DFT results

DFT (PBEsol) predicts that CeO in Fm-3m (-0.5% biaxial strain in the (111) plane) has a unit-cell edge length a of 4.906 Å, a crystal density of 8.784 g/cm^3, an average nearest-neighbour interatomic distance of 2.453 Å, a shortest O–X distance (X in the first shell) of 2.453 Å, a distance from O to its farthest first-shell neighbor of 2.453 Å and an out-of-plane strain normal to (111) of 0.508 %. In the lab, unstrained CeO (Fm-3m) shows a = 5.089 Å (powder) and a density of 7.9 g/cm³. MACE-MPA-0 (machine-learned potential) predicts that rhombohedral C₂MgO₆Rb₂ in R3̄m has a volume of 14 A^3/atom. DFT (PBE) predicts that SnGe7 in Pmm2 has a volume of 25 A^3/atom. DFT (PBE) predicts that monoclinic O₅SbTa in Pm has a Sb-site bond length averaged over the 6 nearest neighbours of 1.993 Å. DFT (PBEsol) gives hexagonal GeO₃Zn₂ in P6₃mc (remark: without LO-TO splitting) a maximum zone-center phonon frequency (no LO-TO splitting) of 498 cm^-1. RPBE predicts that B2 AlCo in Pm3̄m has an electronic density of states near the Fermi level (within about 0.2 eV) of 0.444 states/eV per atom and a mean Fermi velocity ⟨vF⟩ of 3.014 10⁵ m/s. DFT (r2SCAN) predicts that Zr5Al2C3 in R-3m (-3% uniaxial strain along [11-20]) has an electronic density of states near the Fermi level (within about 0.2 eV) of 0.286 states/eV per atom, an energy relative to the unstrained structure of 13.83 meV per atom and a uniaxial stress σ (positive in tension) of -8.945 GPa. DFT (PBEsol) gives tetragonal InKTe₂ in I4/mcm a lowest zone-centre optic mode frequency (negative when imaginary) of 46.63 cm^-1. DFT (PBEsol) gives orthorhombic AlAsGaSb in Pmm2 a formation energy of -0.2 eV per atom. DFT (PBEsol) predicts that MgZn3S4 in Pm-3m (at 7.5 GPa) has a calculated band gap of 0.0 eV. In the lab, Zn0.75Mg0.25S (alloy, P63mc) shows a band gap of 3.95 eV (film, 300 K, optical transmission). DFT (PBEsol) predicts that hexagonal CdS (-2% uniaxial strain along [11-20]) has a mean ε_trans of 0.713 %. DFT (PBE) gives tetragonal Fe₂MnNi in P4mm a volume of 11 A^3/atom. DFT (PBE) predicts that cubic AsGa₄P₃ in P4̄3m (-2.4% uniaxial strain along [110]) has a crystal density of 4.369 g/cm^3, an average nearest-neighbour interatomic distance of 2.383 Å, a shortest As–X distance (X in the first shell) of 2.433 Å, a distance from As to its farthest first-shell neighbor of 2.451 Å and a mean ε_trans of 0.515 %. DFT (PBEsol) predicts that tetragonal Ba₂FeMnO₆ in P4/mmm has a magnetic moment per atom of 0.7 μ_B/atom. DFT (PBEsol) gives tetragonal HfO₈Ti₂V in P4̄m2 (+3.6% biaxial strain in the (001) plane) a unit-cell edge length a of 3.948 Å, a unit-cell edge length c of 9.285 Å, a crystal density of 5.201 g/cm^3, an average nearest-neighbour interatomic distance of 1.945 Å, a shortest V–X distance (X in the first shell) of 1.883 Å and a distance from V to its farthest first-shell neighbor of 1.990 Å. PBE+D3(BJ) gives Ta2W2Se7Te in P1 (+0.8% uniaxial strain along [001]) (remark: doubtful: it relaxed to a cell whose proportions differ from the given one's by over 8%) a calculated band gap of 0.0 eV.